Calculated properties

Task: estimate the LDA result for tetragonal carbon tetrabromide in I$\bar{4}$2m (at 3 GPa).
Answer: computed band gap 2.3 eV

Task: estimate the r2SCAN+rVV10 result for monoclinic ZrCrNi$_4$Te$_6$ in Pm (remark: doubtful).
Answer: computed band gap 0.0 eV

Q: What does MS-B86bl give for trigonal tellurium in P3$_1$21 (+3.6% shear strain between [11-20] and [1-100]) (remark: doubtful: the gap is so narrow that the bands may be crossed or inverted)?
A: The computed band gap is 0.1 eV.
Experimentally, unstrained Te (hexagonal, P3121) has a band gap of 0.33 eV.

Task: estimate the WC result for cubic KBiN$_2$ in Fd$\bar{3}$m (on the lattice of KTaN2).
Answer: computed band gap 0.0 eV

Task: estimate the rSCAN result for fluorite-type silicon dioxide.
Answer: computed band gap 2.5 eV
Experiment gives SiO2 (amorphous, fused silica) a band gap of 9.0 eV (298 K).

Q: What does MS-PBEl give for rhombohedral Ti$_2$Ag$_5$ in R$\bar{3}$m (at 3 GPa)?
A: The computed band gap is 0.0 eV.

Q: What does HSE06 give for In3GaAl4SbAs7 in Pm (+2.4% biaxial strain in the (100) plane)?
A: The computed band gap is 0.7 eV.

Task: estimate the r2SCAN+D3(BJ) result for As2SO2 in C2 (+4.5% biaxial strain in the (001) plane, other dimensions held).
Answer: computed band gap 2.8 eV

Q: What does WC give for trigonal TiNbNi$_2$Zn$_2$ in P$\bar{3}$m1?
A: The computed band gap is 0.0 eV.

Q: What does HSE06 give for monoclinic Co$_3$RuNi$_4$Si$_4$ in Pm?
A: The computed band gap is 0.0 eV.

Task: estimate the HSE06 result for rhombohedral Al$_5$N$_3$PBi in R3m.
Answer: computed band gap 0.0 eV

Q: What does DD-r2SCANH give for MgCu2SiSSe3 in Cm (+0.8% biaxial strain in the (001) plane)?
A: The computed band gap is 2.4 eV.

Task: estimate the HSE06 result for Ba2BiSbO2Te3 in Cm.
Answer: computed band gap 1.4 eV

Q: What does HSE06 give for Tl2MnSnTe4 in I-42m?
A: The computed band gap is 1.1 eV.

Q: What does HSE06+D3 give for monoclinic C$_2$H$_8$CdI$_2$N$_4$Se$_2$ in P2$_1$/c (on the lattice of C2H8CdI2N4S2)?
A: The computed band gap is 4.1 eV.

Q: What does vdW-DF3-opt1 give for LaNiO3 in R-3c (+3% biaxial strain in the (0001) plane, other dimensions held)?
A: The computed band gap is 0.0 eV.
In the lab, unstrained LaNiO3 (R-3c) shows a band gap of 0 eV (a metal, no gap).

Task: estimate the r2SCAN result for tetragonal Ca$_2$Cu$_2$ZnO$_2$S$_2$ in I4/mmm (-3% biaxial strain in the (100) plane).
Answer: computed band gap 1.2 eV

Q: What does HSE06+D3(BJ) give for 2H-niobium diselenide in P6$_3$/mmc (-1% uniaxial strain along [11-20])?
A: The computed band gap is 0.0 eV.
Experimentally, unstrained NbSe2 (P63/mmc) has a band gap of 0 eV (a metal, no gap).

Task: estimate the optB88-vdW+U result for rhombohedral SrBiFeSnO$_6$ in R3 (remark: not the ground state).
Answer: computed band gap 1.8 eV

Q: What does r2SCAN+D3(BJ) give for monoclinic Ga$_4$Te$_2$SeS in Pm (+2% uniaxial strain along [010]) (remark: doubtful: the cells may differ in a second way, such as a distortion that only some of them made, so their differences needn't come from the stated change)?
A: The computed band gap is 0.5 eV.

Task: estimate the PBEsol result for monoclinic Hf$_2$ZrVMn$_2$Si$_4$ in Cm (+2.4% uniaxial strain along [010], other dimensions held).
Answer: computed band gap 0.0 eV

Q: What does HSE06 give for hexagonal LuNi$_5$ in P6/mmm (+3% uniaxial strain along [0001], other dimensions held)?
A: The computed band gap is 0.0 eV.

Task: estimate the BEEF-vdW result for CaInF6 in Fm-3m (+3% biaxial strain in the (001) plane, other dimensions held).
Answer: computed band gap 0.0 eV

Task: estimate the HSE06 result for orthorhombic Ba$_3$ZrTi$_2$O$_9$ in Pmm2 (+3% biaxial strain in the (010) plane).
Answer: computed band gap 3.6 eV

Task: estimate the HSE06 result for tetragonal Ba$_5$Bi$_2$OTe in P4/mmm.
Answer: computed band gap 1.0 eV

Q: What does SOGGA give for cubic Pb$_7$SnSe$_8$ in Fm$\bar{3}$m?
A: The computed band gap is 0.0 eV.

Task: estimate the PBEsol+DMFT result for trigonal TiWAl$_{10}$ in P312 (+1.5% biaxial strain in the (0001) plane).
Answer: computed band gap 0.0 eV

Q: What does GFN1-xTB (tight binding) give for cubic titanium(IV) sulfide in Fd$\bar{3}$m (-2.4% uniaxial strain along [001])?
A: The computed band gap is 0.2 eV.
When unstrained TiS2 (C6, P-3m1) is measured, the optical gap is 0.7 eV (298 K, Ti1+xS2, x near 0).

Q: What does LC-ωPBE give for hexagonal LiCa$_2$AgP$_2$ in P$\bar{6}$m2?
A: The computed band gap is 5.5 eV.

Task: estimate the HSEsol result for hexagonal Sc$_6$Sn$_2$As in P$\bar{6}$2m.
Answer: computed band gap 0.0 eV

Task: estimate the CAM-B3LYP result for cubic Mg$_6$TiO$_8$ in Fm$\bar{3}$m (-1% uniaxial strain along [001]).
Answer: computed band gap 8.8 eV

Task: estimate the HSE06 result for rhombohedral In$_3$Ga$_4$SbAs$_6$ in R3m (+2% biaxial strain in the (0001) plane).
Answer: computed band gap 0.2 eV